First-principles data

Q: What does r2SCAN meta-GGA give for CaY₂SnN (space group #123)?
A: The ρph(300 K) in the ab plane is 36.38 micro-ohm cm, the e-ph resistivity at room temperature (I ∥ c) is 38.80 micro-ohm cm, the EPC constant λ is 0.314 and the electronic mean free path at room temperature is 6.279 nm.

Q: What does r2SCAN meta-GGA give for Ca₂ZrGeN₄ (space group #10) (under 4 GPa)?
A: The theoretical smallest valence-to-conduction band gap at the same k-point is 0.923 eV.

Task: estimate the r2SCAN meta-GGA result for Fe₂AlGaGe₂ (space group #99).
Answer: volume 14 Å³ per atom

Task: estimate the HISS result for SrAg₅ (space group #216) (under 2 GPa).
Answer: volume 21 Å³ per atom
Experimentally, SrAg5 (P6/mmm) at ambient pressure has a volume of 21.29 Å³/atom (diffraction).

Q: What does r2SCAN meta-GGA give for Ta₄CN (space group #12)?
A: The N(E) within ~0.2 eV of EF is 0.378 states/eV per atom, the Drude plasma energy ħω_p averaged over directions is 5.553 eV and the directionally averaged resistivity–mean free path product is 11.26 10⁻¹⁶ Ω m².

Task: estimate the DFT (PBEsol) result for Ca₂In₄S₇O (space group #160).
Answer: volume 23 Å³ per atom

Q: What does r2SCAN meta-GGA give for Ga5AlN2As4 (space group P3m1)?
A: The lowest ω_opt(Γ) (< 0 if imaginary) is 43.02 cm^-1.

Q: What does PET-OMat-S (machine-learned potential) give for LiTaTe₂ (space group #194)?
A: The lowest ω_opt(Γ) (< 0 if imaginary) is 34.22 cm^-1.

Q: What does HSE06 hybrid DFT give for MgHgSn₂As₄ (space group #82)?
A: The volume is 28 Å³ per atom.

Q: What does PET-OMat-S (machine-learned potential) give for NiRhF₆ (space group #148) (ε_biax = +1.2% in the (0001) plane) (remark: without LO-TO splitting)?
A: The highest Γ-point phonon frequency is 590 cm^-1.

Task: estimate the DFT (PBEsol) result for CaAgCu₄ (space group #216).
Answer: K0 105 GPa

Task: estimate the HSE06 hybrid DFT result for NbMoPd (space group P4/nmm) (+2% biaxial strain in the (001) plane, other dimensions held).
Answer: theoretical band gap Eg 0.0 eV